Computed values

As measured, AgHgSBr (Pmma) has a volume of 26.49 Å³/atom (diffraction). With r²SCAN+rVV10, we obtain for AgHgSBr (P2_12_12_1, #19) a volume per atom of 26.0 A^3/atom. Calculations on Mn(SO4)F (C2/c, #15) with DFT-r2SCAN yield a net magnetization of 0.00 μB per atom. Calculations on Mn2Co6C (Pm-3m, #221) with DFT-r2SCAN yield a ρ of 8.00 g cm⁻³, a cohesive energy of 4.64 eV/atom and a density of states at the Fermi energy of 0.88 per eV per atom. With DFT-r2SCAN, we obtain for Ba5AuGa5 (P-6m2, #187) a volume per atom of 30.5 A^3/atom. Calculations on Cs3AgO (P6_3/mmc, #194) with DFT-PBE yield a ρ of 3.95 g cm⁻³, an energy relative to the most stable decomposition products of 13 meV per atom and a cohesive energy of 2.17 eV/atom. Calculations on Rb3Au3As2 (R-3m, #166) with DFT-HSE06 yield a theoretical VBM–CBM gap of 1.69 eV. Calculations on La3Au3Sb4 (I-43d, #220) (compare: elements) with DFT (LDA) yield a V_LDA of 24.97 A^3/atom and a LDA formation energy of -1.001 eV/atom. Calculations on GaThTaO6 (Cm, #8) with DFT-r2SCAN yield an E_form of -3.14 eV/atom. With DD-RSH-CAM with spin-orbit coupling, we obtain for Hg3Ga4Se9 (C2) a theoretical VBM–CBM gap of 1.80 eV. With r²SCAN+rVV10, we obtain for Li2Y4NiO8 (C2/m, #12) (remark: the magnetic order is undecided) a net magnetization of 0.13 μB per atom. Calculations on NaCa2Ru2Si2 (I4/mmm, #139) with DFT-r2SCAN yield a ρ of 3.69 g cm⁻³, an energy relative to the most stable decomposition products of 27 meV per atom, a cohesive energy of 4.47 eV/atom and a density of states at the Fermi energy of 0.51 per eV per atom. With r²SCAN+rVV10, we obtain for Ca2Cr2Si2C (I4/mmm, #139) a ρ of 3.49 g cm⁻³, a cohesive energy of 4.51 eV/atom and a density of states at the Fermi energy of 0.42 per eV per atom. Calculations on LaScS3 (Pnma, #62) with r²SCANh yield a theoretical min. direct gap of 2.73 eV, a ρ of 4.07 g cm⁻³ and an energy relative to the most stable decomposition products of -26 meV per atom. Calculations on BaNiFeF7 (Imma) with DFT-PBE yield a ρ of 3.93 g cm⁻³ and a cohesive energy of 4.53 eV/atom. Calculations on SiB4CO6 (F-43m, #216) with DFT-r2SCAN yield a volume per atom of 7.4 A^3/atom. In experiments on RbPaF6 (Cmme), the volume is 17.73 Å³/atom (diffraction). With DFT-r2SCAN, we obtain for RbPaF6 (P-31c, #163) a volume per atom of 22.0 A^3/atom. With r²SCAN+U, we obtain for CsCo2O4 (I4/mmm, #139) a volume per atom of 15.9 A^3/atom. Calculations on LiTlF4 (I41/a) with optB86b-vdW yield a ρ of 6.60 g cm⁻³ and an energy relative to the most stable decomposition products of -36 meV per atom. Calculations on Ba2MnCl6 (R-3, #148) with r²SCAN+U yield a ρ of 3.67 g cm⁻³ and an energy relative to the most stable decomposition products of 47 meV per atom. In the lab, Bi2O3 (P21/c) shows a cohesive energy of 1735.6 kJ/mol (298 K, enthalpy of atomisation at 298.15 K). In the lab, Bi2O3 (α, P21/c) shows a density of 9.2 g/cm³ (directly measured density). Calculations on alpha-bismuth oxide (non-spin-polarized) with DFT-r2SCAN yield a ρ of 9.08 g cm⁻³ and a cohesive energy of 3.87 eV/atom. With DFT-r2SCAN, we obtain for Eu(OH)2·H2O (Pmc21) (remark: the magnetic order is undecided) a net magnetization of 0.88 μB per atom. Calculations on CuAl2PN4 (P-42m, #111) with HSEsol yield an E_form of -0.94 eV/atom. With DFT-r2SCAN, we obtain for aluminum tantalate (Pnc2, #30) a G-modulus of 100 GPa and a Young's modulus of 261 GPa. Calculations on ZrPSe (Immm, #71) with DFT-r2SCAN yield a volume per atom of 20.5 A^3/atom.